{"formula": "Li2NbBiO6", "sg": "R-3", "case": "+2.25% biaxial strain in the (0001) plane, other dimensions held", "xc": "DFT-PBE", "effective mass of electrons [mₑ]": 0.77}
{"formula": "RuPt", "sg": "P4/mmm, No. 123", "xc": "DFT-r2SCAN", "electronic density of states near the Fermi level (within about 0.2 eV) [states/eV per atom]": 1.330, "average Fermi velocity [10⁵ m/s]": 4.885}
{"formula": "W2Co6P3", "sg": "Pmmn", "xc": "DFT-PBE", "E_f [eV atom⁻¹]": -0.39}
{"formula": "AgAsO2", "sg": "C2", "case": "+1.5% uniaxial strain along [001]", "xc": "PW91", "volume [Å³/atom]": 17.6}
{"formula": "In5AlP4As2", "sg": "Cm, No. 8", "case": "+1% biaxial strain in the (001) plane", "xc": "PET-MAD-S 1.6 (machine-learned potential)", "E_strained − E_unstrained [meV/atom]": 2.150, "mean in-plane stress (negative in compression) [GPa]": 1.309}
{"formula": "SiGe", "sg": "Imm2, No. 44", "xc": "DFT-PBEsol", "bulk elastic modulus [GPa]": 81}
{"formula": "GaAl3O6", "sg": "R-3, No. 148", "case": "+1% biaxial strain in the (0001) plane", "measured": "GaAl3O6 (alloy, R-3c): band gap 7.88 eV (film, XPS energy-loss onset)", "xc": "PBE+D3(BJ)", "theoretical minimum vertical band gap [eV]": 4.322}
{"formula": "Cu", "measured": "a = 3.62 Å (293 K)", "xc": "DFT-PBEsol", "mean nearest-neighbour distance [Å]": 2.522, "a [Å]": 3.567, "average distance from the Cu site to its 12 nearest neighbors [Å]": 2.522}
{"formula": "ZrPCl", "sg": "P-4m2", "xc": "MACE-MPA-0 (machine-learned potential)", "volume [Å³/atom]": 22.9}
{"formula": "orthorhombic OsB2", "sg": "Pmmn, No. 59", "case": "at 12 GPa", "measured": "OsB2 (Pmmn) at ambient pressure: melting point 2143 K (Os-B phase diagram study)", "xc": "DFT-r2SCAN", "electronic density of states near the Fermi level (within about 0.2 eV) [states/eV per atom]": 0.184, "melting temperature Tm [K]": 2316}
{"formula": "NaLiS2", "sg": "P63/mmc, No. 194", "case": "+1.5% biaxial strain in the (0001) plane", "xc": "SevenNet-l3i5+D3(BJ) (machine-learned potential)", "E_strained − E_unstrained [meV/atom]": 1.923, "mean in-plane stress (negative in compression) [GPa]": 1.093}
{"formula": "KCl", "measured": "highest zone-centre phonon 145.4 cm⁻¹", "xc": "WC", "remark": "without LO-TO splitting", "top zone-centre optical mode [cm^-1]": 145}
{"formula": "oldhamite (CaS)", "case": "+2% uniaxial strain along [001]", "xc": "DFT-PBE", "E_strained − E_unstrained [meV/atom]": 2.957, "uniaxial stress (tension positive) [GPa]": 2.043}
{"formula": "Ti6NbN7", "sg": "R-3m, No. 166", "case": "at 3 GPa", "xc": "DFT-r2SCAN", "electronic density of states near the Fermi level (within about 0.4 eV) [states/eV per atom]": 0.410}
{"formula": "3R-MoSe2", "sg": "R3m", "case": "+2% biaxial strain in the (0001) plane", "xc": "GFN1-xTB (tight binding)", "E_strained − E_unstrained [meV/atom]": 7.657, "mean in-plane stress (negative in compression) [GPa]": 2.937}
{"formula": "LuWAs3", "sg": "R-3c, No. 167", "case": "at 8 GPa", "xc": "DFT-PBEsol", "a [Å]": 7.106, "unit cell dimension c [Å]": 13.24, "ρ [g/cm³]": 10.04, "mean nearest-neighbour distance [Å]": 2.521, "shortest As nearest-neighbour distance [Å]": 2.462, "longest As bond length in the first coordination shell [Å]": 2.754}